Calculated properties

## bismuth tungsten oxide Bi2WO6 (C2/m, monoclinic), -4.5% [010] uniaxial strain, lateral dimensions fixed
mBJ results
calculated smallest direct gap: 2.687 eV

## FeNi9Cu2 (P4/mmm)
GGA-PBEsol results
density of states within about 0.4 eV of the Fermi level: 1.179 states/eV per atom
spin polarisation near the Fermi level: -49.62 %
largest spin moment on one atom: 2.717 μB

## copper molybdenum oxide CuMoO4 (Cmcm, orthorhombic)
HSE results
lattice constant a: 5.632 Å
lattice constant b: 9.409 Å
lattice constant c: 5.940 Å
density: 4.716 g/cm³
mean distance to the nearest neighbour: 1.795 Å
shortest distance from O to its first shell of neighbours: 1.696 Å

## niobium tungsten molybdenum telluride NbW2MoTe8 (P3m1, trigonal)
rVV10 results
density of states within about 0.4 eV of the Fermi level: 0.347 states/eV per atom
shear modulus (Hill average): 24.97 GPa
Young's modulus (Hill average): 61.85 GPa
elastic constant C11: 107.2 GPa
elastic constant C12: 30.84 GPa
elastic constant C13: 15.39 GPa

## magnesium silver gold sulfide Mg2AgAuS4 (Cmmm, orthorhombic)
r²SCAN results
density: 4.938 g/cm³
mean distance to the nearest neighbour: 2.382 Å
lattice constant a: 6.689 Å
lattice constant b: 13.30 Å
lattice constant c: 3.641 Å
mean distance from the S site to its first shell of neighbours: 2.517 Å

## Cl5 Rb2 Sb1 Se1 (I4mm, tetragonal)
BEEF-vdW results
energy of formation: -1.3 eV/atom

## niobium oxide NbO2 (P63/mmc, hexagonal)
r²SCAN-L results
calculated band gap: 0.0 eV
lab value: NbO2 (I41/a): band gap = 0.88 eV

## Na2 O6 Se1 Zr1 (R-3, rhombohedral), -2% (0001) biaxial strain
PET-OMat-S (machine-learned potential) results
volume: 11 Å³/atom

## W-Cu compound WCu7 (Fm-3m, cubic), using the WCo7 cell parameters
rVV10 results
net moment: 0.0 μB/atom

## LuPo (P63/mmc)
TM results
volume: 30 Å³/atom
lab value: LuPo (Fm-3m): volume = 29.20 Å³/atom (diffraction)

## fluorite-type AuIn2, -1.5% (110) biaxial strain
GGA-PBEsol results
density of states within about 0.2 eV of the Fermi level: 0.342 states/eV per atom
mean Fermi velocity: 11.40 10⁵ m/s
mean in-plane stress, positive in tension: -1.270 GPa

## tantalum selenide Ta2Se3 (P21/m, monoclinic)
r²SCAN results
volume: 20 Å³/atom

## strontium zirconium selenide SrZrSe3 (Pnma, orthorhombic), +1% [001] uniaxial strain, lateral dimensions fixed
r²SCAN results
mean electron mass: 0.57 m_e

## Au-In-Bi compound Au2In3Bi2 (Fmm2, orthorhombic)
GGA-PBEsol results
volume: 24 Å³/atom

## LaFe2Ga (P63/mmc)
HSE results
energy of formation: -0.1 eV/atom

## Ta-Cu compound TaCu3 (P63/mmc, hexagonal)
WC results
calculated band gap: 0.0 eV

## Hg3 S2 Te3 Zn2 (Imm2, orthorhombic), pressure: 6 GPa
GAM results
volume: 24 Å³/atom

## C6H8Al2O4 (P-1, triclinic), pressure: 6 GPa
mBEEF results
calculated band gap: 2.8 eV

## lanthanum silver gold oxide La2AgAuO4 (P-1, triclinic), +2% [010] uniaxial strain, lateral dimensions fixed
r²SCAN results
mean electron mass: 0.64 m_e

## Ti3Ga4 (Immm), +2% uniaxial strain along [100], other dimensions held
r²SCAN results
mean distance to the nearest neighbour: 2.561 Å
shortest distance from Ga to its first shell of neighbours: 2.407 Å
longest distance from Ga to its first shell of neighbours: 3.132 Å

## Co4As4Te3Se (R3)
r²SCAN results
remark: doubtful: two programs disagree under PBEsol
mean electron mass: 1.63 m_e

## Ga5 In1 Se3 Te3 (Cm, monoclinic)
HSE06+D3(BJ) results
calculated smallest direct gap: 1.699 eV

## Hg1 Mg1 Se3 Te1 Zn2 (Cm, monoclinic), +3% (001) biaxial strain
GGA-PBEsol results
mean electron mass: 0.08 m_e

## Au-Cu compound Au7Cu (Fmmm, orthorhombic)
PET-OMat-S (machine-learned potential) results
shear modulus (Hill average): 9.56 GPa
Young's modulus (Hill average): 28.02 GPa
Poisson's ratio (Hill average): 0.465
longitudinal speed of sound in a polycrystal: 2.890 km/s
transverse speed of sound in a polycrystal: 0.743 km/s
elastic Debye temperature: 97.66 K

## niobium cobalt boride NbCo4B2 (Cmmm, orthorhombic), ferromagnetically ordered
r²SCAN results
net moment: 0.8 μB/atom

## Nb8Ga (I4/mmm)
r²SCAN results
density of states within about 0.2 eV of the Fermi level: 0.988 states/eV per atom
elastic constant C11: 186.3 GPa
elastic constant C12: 186.8 GPa
elastic constant C13: 144.6 GPa
elastic constant C33: 222.6 GPa
elastic constant C44: 36.56 GPa

## calcium lutetium oxide CaLu2O4 (Fd-3m, cubic)
MN15 results
calculated band gap: 6.4 eV

## lead tin magnesium telluride PbSn2Mg2Te5 (I4mm, tetragonal), uniaxial strain ε = +2% along [110]
GGA-PBEsol results
energy relative to the unstrained cell: 3.904 meV/atom
uniaxial stress, positive in tension: 2.028 GPa

## C6H10N4O (P-1, triclinic)
PBE0 results
calculated band gap: 5.8 eV

## 1T-TiSe2, uniaxial strain ε = +1.5% along [1-100]
LDA results
reflectance at 589 nm: 30.29 %
refractive index at 589 nm: 2.265
extinction coefficient at 589 nm: 1.528
refractive index at 193 nm: 0.999
extinction coefficient at 193 nm: 1.381
lab value: unstrained TiSe2 (P-3m1): refractive index = 5.92

## Cd1 Pb2 S1 Se2 (I4mm, tetragonal), (001) in-plane biaxial strain of +1.6%, no out-of-plane cell relaxation
r²SCAN results
mean distance to the nearest neighbour: 2.780 Å
shortest distance from Pb to its first shell of neighbours: 2.865 Å
longest distance from Pb to its first shell of neighbours: 3.292 Å

## C4H6I2N2Zn (Cmcm)
r²SCAN+D3(BJ) results
volume: 17 Å³/atom
lab value: volume = 17.37 Å³/atom (220 K, diffraction)